Computed values

* Sn2Ga2Te5 [P-3m1]: rev-vdW-DF2 (remark: doubtful) density of states within about 0.2 eV of the Fermi level 0.480 states/eV per atom
* Sb2SeTe2 [R3m]: GLLB-SC calculated band gap 0.34 eV [observed: Sb2SeTe2 (alloy, R-3m): band gap = 0.24 eV (300 K, infrared transmission)]
* Hf3TiW8 [R3m], +1.6% uniaxial strain along [0001]: DFT-r2SCAN calculated band gap 0.00 eV
* ordered Ga0.5Al0.5Bi [P3m1]: PBE+D3 volume 32.9 Å³ per atom